Computed values

HSE06 predicts that monoclinic Pb4ZnSnHg2Te8 in C2/m (remark: doubtful: it includes the strain energy of another functional's geometry) has an enthalpy of mixing ΔH_mix from the P2/m end members Pb2SnHgTe4 and Pb2ZnHgTe4 of 3.532 meV atom⁻¹.
HSE06 predicts that a Ca_Te center in trigonal Te in P3121 (11.1% Ca) has a computed maximum bandgap in the neighbourhood of the Fermi energy of 0.578 eV and a computed energy of the lowest unoccupied state relative to the highest occupied state of 0.578 eV. Experimentally, undoped Te (P3221) has a band gap of 0.33 eV.
PET-OMAD-S (machine-learned potential) predicts that monoclinic Hf2MoWS4Te4 in Cm (remark: doubtful: it includes the strain energy of another functional's geometry) has an E_form of -0.73 eV/atom.
r2SCAN predicts that In substituting for Sc in Y2Sc2GaN5 in R-3m (1 in 6) has a length of lattice vector a of 3.283 Å, a cell parameter along the c axis of 39.71 Å, an average bond length at the dopant site (6 nearest neighbors) of 2.336 Å and a relative variation of the volume per atom of 0.772 %.
PBEsol+D3 predicts that a V_As (q = 0) center (site 3 of 4) in monoclinic Te3As4 in C2/m (42-atom cell) has an electronic density of states near the Fermi level (within about 0.4 eV) of 0.294 states/eV per atom.
r²SCAN+D3(BJ)-ATM gives an Ag_i (q = 0) center in rhombohedral Ag6TeO8 in R-3 (30-atom cell) an electronic density of states near the Fermi level (within about 0.4 eV) of 0.320 states/eV per atom.
BEEF-vdW gives PtNb2Se6 in C2/m an electronic density of states near the Fermi level (within about 0.2 eV) of 0.203 states/eV per atom.
SevenNet-l3i5 (machine-learned potential) predicts that a Nb_i (q = 0) center in monoclinic Y6TaNbO14 in C2/m (44-atom cell, from the pure elements) has a ΔEf of 3.54 eV.